Simulation summary

AlMoNiW (space group F-43m) / PBEsol (remark: without LO-TO splitting) / ω_max(Γ): 314 cm-1
beta-LiPb / PBE+D3 (remark: without LO-TO splitting) / ω_max(Γ): 254 cm-1
Ga3InSb4 (space group P-4m2) / PET-OMAD-S (machine-learned potential) (remark: without LO-TO splitting) / ω_max(Γ): 212 cm-1
ε-CoSi / PET-OMAD-S (machine-learned potential) (remark: without LO-TO splitting) / ω_max(Γ): 435 cm-1; vs experiment: highest zone-centre phonon 420 cm⁻¹ (single crystal, infrared reflectivity)
sphalerite-type CdTe, biaxial ε∥ = +1%, (001) plane / LAK (remark: without LO-TO splitting) / ω_max(Γ): 129 cm-1; vs experiment: unstrained CdTe (F-43m): highest zone-centre phonon 141 cm⁻¹ (Raman scattering)
AlB2-type B2Zr (space group P6/mmm) / PET-OMAD-S (machine-learned potential) (remark: without LO-TO splitting) / ω_max(Γ): 740 cm-1
InRbTe2 (space group I4/mcm) / PET-OMAD-S (machine-learned potential) (remark: without LO-TO splitting) / ω_max(Γ): 182 cm-1
CaF2 (space group Fm-3m) / PBEsol (remark: without LO-TO splitting) / ω_max(Γ): 320 cm-1; vs experiment: highest zone-centre phonon 320 cm⁻¹ (fluorite, Raman spectroscopy)
B1 ClNa / PBEsol (remark: without LO-TO splitting) / ω_max(Γ): 167 cm-1; vs experiment: ClNa (Fm-3m): highest zone-centre phonon 164 cm⁻¹ (film, far-infrared transmission)
rock-salt CTa, 5 GPa / PBEsol (remark: without LO-TO splitting) / ω_max(Γ): 578 cm-1
Co6TaTi (space group P-6m2) / EAM (force field) (remark: without LO-TO splitting) / ω_max(Γ): 330 cm-1
B1 MgO / PBEsol (remark: without LO-TO splitting) / ω_max(Γ): 393 cm-1; vs experiment: highest zone-centre phonon 396 cm⁻¹ (rocksalt, single crystal, 300 K, infrared spectroscopic ellipsometry)
NaCl-type SSr / PBEsol (remark: without LO-TO splitting) / ω_max(Γ): 185 cm-1; vs experiment: zone-centre TO phonon 185 cm⁻¹
CN2TaW2 (space group P-6m2) / PET-MAD-S 1.6 (machine-learned potential) (remark: without LO-TO splitting) / ω_max(Γ): 534 cm-1
zinc-blende SeZn (space group F-43m) / PET-OMAD-S (machine-learned potential) (remark: without LO-TO splitting) / ω_max(Γ): 208 cm-1; vs experiment: highest zone-centre phonon 207 cm⁻¹ (zincblende, Raman scattering)
1T-SSeSn, biaxial ε∥ = +3%, (0001) plane / SevenNet-l3i5+D3(BJ) (machine-learned potential) (remark: without LO-TO splitting) / ω_max(Γ): 285 cm-1
half-Heusler HfNiSn (space group F-43m) / PBEsol (remark: without LO-TO splitting) / ω_max(Γ): 230 cm-1
Li2O (space group Fm-3m), +2.25% shear strain between [001] and [110] / WC (remark: without LO-TO splitting) / ω_max(Γ): 546 cm-1; vs experiment: unstrained Li2O (antifluorite, Fm-3m): highest zone-centre phonon 520 cm⁻¹ (powder, Raman spectroscopy)
alpha-B2Mo (space group P6/mmm), 4 GPa / PBEsol (remark: without LO-TO splitting) / ω_max(Γ): 879 cm-1
hexagonal NiSe / PBEsol (remark: without LO-TO splitting) / ω_max(Γ): 234 cm-1
B1 HNa / PBE (remark: without LO-TO splitting) / ω_max(Γ): 492 cm-1; vs experiment: highest zone-centre phonon 500.3 cm⁻¹ (powder, zone-centre TO phonon)
AgMo (space group P4/nmm) / PET-OMAD-S (machine-learned potential) (remark: without LO-TO splitting) / ω_max(Γ): 254 cm-1
LaAgAl2 (space group P4/nmm) / PBEsol (remark: without LO-TO splitting) / ω_max(Γ): 243 cm-1
CLi2N2 (space group I4/mmm) / LDA (remark: without LO-TO splitting) / ω_max(Γ): 2096 cm-1; vs experiment: highest zone-centre phonon 2035 cm⁻¹ (powder, diffuse-reflectance FTIR)
FLi (space group Fm-3m), 12 GPa / PBEsol (remark: without LO-TO splitting) / ω_max(Γ): 415 cm-1; vs experiment: FLi (Fm-3m) at ambient pressure: highest zone-centre phonon 305.2 cm⁻¹
B2 AlRu (space group Pm-3m), 5 GPa / PBE (remark: without LO-TO splitting) / ω_max(Γ): 324 cm-1
Sc2AlN3 (space group P-3m1), +2% biaxial strain in the (10-10) plane / PBEsol (remark: without LO-TO splitting) / ω_max(Γ): 679 cm-1
AlAs2In2P (space group I-4m2) / PET-OMAD-S (machine-learned potential) (remark: without LO-TO splitting) / ω_max(Γ): 348 cm-1
rock-salt ScS (space group Fm-3m), at 2.5 GPa / PBEsol (remark: without LO-TO splitting) / ω_max(Γ): 340 cm-1
Si5Sn (space group I-4m2) / PBEsol (remark: without LO-TO splitting) / ω_max(Γ): 477 cm-1
Li2CGe (space group P63/mmc) / MACE-MPA-0 (machine-learned potential) (remark: without LO-TO splitting) / ω_max(Γ): 567 cm-1
BeMgSe2 (space group P3m1) / PBEsol (remark: without LO-TO splitting) / ω_max(Γ): 508 cm-1